Computed values

Calculations on fcc rhodium (pressurized to 6 GPa) with PBEsol yield a mean atomic volume of 13.3 Å3/atom. When Rh (Fm-3m) at ambient pressure is measured, the volume is 13.75 Å³/atom (diffraction). Calculations on MgZn3SSe3 (Pm) (+1% biaxial strain parallel to (001)) with r2SCAN yield a calculated energy band gap of 2.17 eV. With HSE06, we obtain for wurtzite mercury sulfide a calculated energy band gap of 0.15 eV. As measured, HgS (P3121) has a band gap of 2.0 eV (red form). With LDA, we obtain for Na2Mn2CS (P4mm) a mean atomic volume of 17.2 Å3/atom. With r2SCAN+D3(BJ), we obtain for ZrSnS2Se2 (Cm) a minimum first-shell distance around Se of 2.671 Å and a maximum distance from Se to its first-shell neighbors of 2.771 Å. With GW (G0W0@PBE), we obtain for h-BN (P63/mmc) a calculated energy band gap of 5.08 eV. When BN (P63/mmc) is measured, the band gap is 6.4 eV (hexagonal, approximate). Calculations on TaTi3Si4 (Pmmm) with PET-OMAD-S (machine-learned potential) yield a G_Hill of 51.66 GPa and an E_VRH of 138.2 GPa. Calculations on MgHgTe10 (C2/m) (at 4 GPa) with PBEsol yield a calculated energy band gap of 0.00 eV. With GW (G0W0@PBEsol), we obtain for wurtzite magnesium telluride (P6_3mc) a calculated smallest valence-to-conduction band gap at the same k-point of 3.691 eV. When it is measured, the band gap is 3.49 eV (β, wurtzite, direct). With revPBE, we obtain for ZnSiN2 (zinc silicon nitride) (P3m1) a bulk modulus K of 155 GPa. Calculations on Al3GaO6 (R3) with HSE06@PBE yield a calculated energy band gap of 6.98 eV. When Al3GaO6 (alloy, R-3c) is measured, the band gap is 7.88 eV (film, XPS energy-loss onset). Calculations on wurtzite aluminum antimonide (P6_3mc) (+1% biaxial strain parallel to (0001)) with PBE yield a ΔE vs. the undeformed cell of 2.046 meV atom⁻¹ and a half-trace of the in-plane stress tensor (compression negative) of 1.097 GPa. With optB88-vdW, we obtain for Cd4SSeTe2 (Pm) (remark: doubtful: it includes the strain energy of another functional's geometry) a heat of formation of -0.49 eV per atom. With PBE+U, we obtain for NaMn3O6F (R-3) a largest on-site spin moment of 3.330 μB. With PBEsol, we obtain for Ge3C5 (P-43m) (remark: without LO-TO splitting) a highest phonon wavenumber at q = 0 (without LO–TO splitting) of 830 cm⁻¹. Calculations on BaSrHf2O6 (P4/mmm) (+0.8% biaxial strain in the (110) plane) with PET-OMAD-S (machine-learned potential) yield a ΔE vs. the undeformed cell of 1.778 meV atom⁻¹ and a half-trace of the in-plane stress tensor (compression negative) of 2.506 GPa. With PET-OMat-S (machine-learned potential), we obtain for V2C (divanadium carbide) (P-3m1) a mean atomic volume of 10.9 Å3/atom. As measured, V2C (Pbcn) has a volume of 10.99 Å³/atom (diffraction). Calculations on Au (gold) (Fm-3m) with PBE yield a bulk modulus K of 146 GPa. Experiment gives Au (Fm-3m) a bulk modulus of 173 GPa. Calculations on CoPtPd2Si4 (Pm) (-0.75% uniaxial strain along [001]) with PBE yield a calculated energy band gap of 0.00 eV. With PBEsol, we obtain for HgZnTe2 (P3m1) (on the lattice of CdZnTe2) (remark: without LO-TO splitting) a highest phonon wavenumber at q = 0 (without LO–TO splitting) of 175 cm⁻¹. Calculations on Cs4HgCdTe2 (R-3m) (biaxially strained by +2% in the (0001) plane, cell otherwise fixed) with PBE (remark: doubtful) yield a mh* (harmonic average over directions) of 0.925 m0. Calculations on HfSnO4 (R-3m) (pressurized to 2.5 GPa) with vdW-DF-cx yield a mean atomic volume of 11.0 Å3/atom. Calculations on PdCoOS (R3m) (-1% biaxial strain parallel to (11-20)) with PET-MAD-S 1.6 (machine-learned potential) yield a ΔE vs. the undeformed cell of 2.814 meV atom⁻¹ and a half-trace of the in-plane stress tensor (compression negative) of -3.636 GPa. With PBE, we obtain for HfZrMo4N6 (R3) (+0.8% biaxial strain parallel to (0001)) a length of lattice vector a of 5.117 Å, a lattice parameter c of 17.27 Å, a mass per unit volume of 9.384 g/cm^3, an average nearest-neighbor distance of 2.213 Å, a minimum first-shell distance around Mo of 2.199 Å and a maximum distance from Mo to its first-shell neighbors of 2.254 Å.